Formula & Symmetry & System & Theory & Result & lab value \\
\hline
V3B2 & P4/mbm & - & time-dependent LDA & energy of the dominant peak in the electron energy-loss spectrum from time-dependent DFT 23.8 eV & - \\
Sr2Pd4Tl3 & Cmce & - & r²SCAN & net magnetization 0.00 μ_B/atom & - \\
Sc5Ir2Ga5(0 1 1) & Immm & - & r²SCAN & E_surf 1.42 J m⁻² & - \\
Ba3Sn2N2 & P21/m & (20-1) surface & r²SCAN & E_surf 0.50 J m⁻² & - \\
Rb3In2Sb2 & Immm & wavelength: 555, thickness: 200 & PBEsol, from the optical spectrum & intraband plasma frequency 1.48 eV & - \\
olivine LiFeAsO4 & - & - & r2SCAN+U & net magnetization 0.00 μ_B/atom & - \\
BiS2 & C2/m & - & r2SCAN+rVV10 & V/N 24.0 Å³/atom & - \\
Ca2LaSbO6 & P21/c & - & r2SCAN, harmonic & lowest zone-centre optical mode frequency calculated with r2SCAN (negative if imaginary) 50 cm^-1; frequency of the top phonon branch at Γ at the r2SCAN level, ignoring LO-TO splitting 693 cm^-1; lowest cell-doubling phonon frequency (r2SCAN, negative if imaginary) -66 cm^-1; largest-magnitude imaginary frequency in the r2SCAN phonon spectrum (shown as negative, 0 if none) -66 cm^-1; highest phonon frequency calculated with r2SCAN 704 cm^-1 & - \\
Tl3Sn2Bi4 & Cccm & - & r2SCAN+rVV10 & hyperbolic window width ΔE 0.00 eV; C* 3; CIELAB lightness 85.8; redness (a*) 3; b* 0.0; smallest eigenvalue of the plasma frequency tensor 5.08 eV & - \\
AcAs & Fm-3m & - & Boltzmann equation in r2SCAN & off-diagonal fraction κ_OD/κ_L at 300 K (BTE, r2SCAN) 0.31 %; lattice thermal conductivity anisotropy ratio κ_max/κ_min at 300 K (BTE, r2SCAN) 1.00; smallest eigenvalue of the κ_L tensor at 300 K (r2SCAN-BTE) 10.16 W m⁻¹ K⁻¹; mean relative spectral width of the phonon modes at 300 K from Boltzmann transport theory at the r²SCAN level 0.81 %; orientation-averaged phonon thermal conductivity at 300 K from r²SCAN Boltzmann transport calculations 10.16 W m⁻¹ K⁻¹ & - \\
FeCo5 & Cmmm & - & r²SCAN & formation energy per atom -0.01 eV per atom & - \\
K2La2O(BO3)2 & P21/c & - & r²SCAN & ρ_calc 4.41 g cm⁻³; ΔE vs. competing phases -32 meV per atom; atomisation energy per atom 6.22 eV per atom & - \\
CaPtGa & Pnma & - & Ziman's formula (on r2SCAN's electron-phonon coupling, with PBEsol's spin-orbit correction) & relative increase in electron-phonon resistivity with temperature at 300 K in r²SCAN (spin-orbit correction included, if any) 0.349 % per K & - \\
W5Ge3 & I4/mcm & - & r²SCAN & V/N 15.1 Å³/atom & - \\
Nb4Ru & C2/m & (40-1) surface & r²SCAN & E_surf 2.40 J m⁻² & - \\
Mg2GaSbN4 & Pc & - & r²SCAN & ρ_calc 4.77 g cm⁻³; ΔE vs. competing phases -15 meV per atom; atomisation energy per atom 4.07 eV per atom & - \\
sulvanite-type Cu3NbSe4 & - & - & r²SCAN & electronic contribution to the dielectric constant from r2SCAN 7.18 & - \\
beta-NiC2O4 & - & - & r2SCAN+U & ρ_calc 3.54 g cm⁻³; ΔE vs. competing phases 88 meV per atom & - \\
TlCuThSe3 & Cmcm & - & r²SCAN & bulk modulus K 34 GPa & - \\
zircon-type HfSiO4 & - & - & Boltzmann equation in r2SCAN & off-diagonal fraction κ_OD/κ_L at 300 K (BTE, r2SCAN) 1.60 %; lattice thermal conductivity anisotropy ratio κ_max/κ_min at 300 K (BTE, r2SCAN) 1.15; smallest principal value of the lattice thermal conductivity tensor at 300 K calculated with the r²SCAN functional 19.3 W m⁻¹ K⁻¹; mean relative spectral width of the phonon modes at 300 K from Boltzmann transport theory at the r²SCAN level 1.00 %; orientation-averaged phonon thermal conductivity at 300 K from r²SCAN Boltzmann transport calculations 20.31 W m⁻¹ K⁻¹ & thermal conductivity = 13.3 W/(m K) (polycrystal, 97.6% dense, 303 K, laser flash and hot disk) \\
Nb8Ru & I4/mmm & (631) surface & r²SCAN & E_surf 2.67 J m⁻² & - \\
Ba3SeO6(11-20) & R-3 & - & r²SCAN & valence band maximum below the vacuum level 5.27 eV & - \\
ScRu2 & P63/mmc & - & GGA-PBEsol & ω_log 16.3 meV; intrinsic London penetration depth 64 nm; clean-limit coherence length 33 nm; superconducting gap variation over the Fermi surface 58 %; λ⟨ω²⟩ 265 meV² & - \\
Ba2Pd & Pnma & - & r2SCAN+rVV10 & majority-minus-minority spin polarisation of the current 0.00 %; RMS Fermi velocity v_F,rms 2.75 10⁵ m/s; lowest Drude plasma frequency in any crystal direction 1.57 eV; ρ × λ 32.7 10⁻¹⁶ Ω m²; resistivity–mean free path product along the most favorable axis 26.8 10⁻¹⁶ Ω m²; ρλ along the worst axis 56.8 10⁻¹⁶ Ω m² & - \\
Ba3Pd4As4 & Pmmm & - & r²SCAN & net magnetization 0.00 μ_B/atom & - \\
Ag2HgGeTeS3 & Cm & (111) surface & r²SCAN & E_surf 0.27 J m⁻² & - \\
Sc2Pd3Si2 & Pbam & - & r²SCAN & shear modulus of elasticity 77 GPa; E-modulus 197 GPa & - \\
Fe4CoSi & P4/mmm & transition: Néel & r2SCAN linear response & Néel temperature in the mean-field approximation (linear response) 2431 K; Weiss temperature from linear-response exchange parameters 1937 K; linear-response magnon bandwidth W 1260 meV; magnon velocity from linear response 36.3 km s⁻¹ & - \\
PrPdGeSi & Cmcm & - & r2SCAN, from the optical spectrum & intraband plasma frequency 4.76 eV & - \\
Zr3Ni3Sb4 & I-43d & - & HSE & theoretical minimum direct energy gap 0.90 eV & - \\
ordered HgSe0.25S0.75 & Pmn21 & - & HSEsol & V/N 25.8 Å³/atom & - \\
orthorhombic CdP2 & - & - & r²SCAN & r2SCAN-BTE phonon thermal conductivity at 300 K, maximised over all directions 10.04 W m⁻¹ K⁻¹; increase in κ_L from natural abundance to isotopically pure at 300 K in r2SCAN 1.95 % & - \\